Calculated properties

rhombohedral AgSn2Sb (R-3m) | DFT (r2SCAN) | average volume per atom: 26 Å³ per atom
monoclinic InGaAl6As6BiSb (Cm) | PET-MAD-S 1.6 (machine-learned potential) | average volume per atom: 25 Å³ per atom
cubic Nb4CoIr3Pb4 (P-43m) | hybrid DFT (HSE06) | average volume per atom: 20 Å³ per atom
monoclinic Ti3InN (C2/m) | DFT (PBEsol) | average volume per atom: 15 Å³ per atom
tetragonal La5Zn4Al (P4/mmm) | PET-OMat-S (machine-learned potential) | average volume per atom: 27 Å³ per atom
tetragonal Mg2NdSi2 (P4/mmm) | SOGGA | average volume per atom: 20 Å³ per atom
trigonal HgGaTeI (P3m1) | rVV10 | average volume per atom: 34 Å³ per atom
monoclinic Hf3ZrCo4Zn4 (Cm) | DFT (PBEsol) | average volume per atom: 15 Å³ per atom
tetragonal YCu2O4 (I41/a) | DFT (PBEsol) | average volume per atom: 11 Å³ per atom
orthorhombic Co5Al2Ga4 (Imm2) | DFT (PBEsol) | average volume per atom: 12 Å³ per atom
ZrTa2Al4 (I4/mmm) | r2SCAN+SOC | average volume per atom: 17 Å³ per atom
monoclinic Cu4Al2InBS8 (C2) | DFT (PBEsol) | average volume per atom: 18 Å³ per atom
hexagonal YPt2Al (P63/mmc) | DFT (r2SCAN) | average volume per atom: 19 Å³ per atom
LaCo2SiP (I4mm) | MACE-MPA-0 (machine-learned potential) | average volume per atom: 16 Å³ per atom
rhombohedral SiGe7N16 (R-3) | hybrid DFT (HSE06) | average volume per atom: 8 Å³ per atom
perovskite calcium hafnium sulfide | hybrid DFT (HSE06) | average volume per atom: 22 Å³ per atom
tetragonal Cr2CoB2 (P4/mbm) | DFT (PBEsol) | average volume per atom: 8 Å³ per atom
hexagonal MgScAu2 (P63/mmc) | PET-OMAD-S (machine-learned potential) | average volume per atom: 19 Å³ per atom
monoclinic YLuHf4C3N3 (P2/m) | DFT (PBEsol) | average volume per atom: 13 Å³ per atom
Rh3Pb (Fmmm) | PET-MAD-S 1.6 (machine-learned potential) | average volume per atom: 16 Å³ per atom
Ag4AuSnBiSb (I212121) | DFT (PBEsol) | average volume per atom: 20 Å³ per atom
tetragonal CaRuB (P4/nmm) | hybrid DFT (HSE06) | average volume per atom: 22 Å³ per atom
monoclinic NaAg11Sb4O16 (P2) | hybrid DFT (HSE06) | average volume per atom: 14 Å³ per atom
monoclinic BiInTe3 (P21/m) | rVV10 | average volume per atom: 40 Å³ per atom
monoclinic Li2MgZrS4 (P2/m) | DFT (PBEsol) | average volume per atom: 17 Å³ per atom
monoclinic Cu2ZrTe3 (C2/m) | r2SCAN+D3(BJ) | average volume per atom: 25 Å³ per atom
LuCuIn (P-62m) | MACE-MPA-0 (machine-learned potential) | average volume per atom: 20 Å³ per atom
cubic Mo3Cu (Pm-3n) | AM05 | average volume per atom: 14 Å³ per atom
monoclinic Pd2AlS3 (Cm) | DFT (PBEsol) | average volume per atom: 18 Å³ per atom
TaP (I41md) | DFT (PBEsol) | average volume per atom: 15 Å³ per atom
Pt2GeBi (Pbcm) | DFT (PBEsol) | average volume per atom: 20 Å³ per atom
orthorhombic Sb2Te3 (diantimony tritelluride) (Fdd2) | DFT-LDA | average volume per atom: 31 Å³ per atom; vs experimental value: Sb2Te3 (R-3m): volume = 31.24 Å³/atom (diffraction)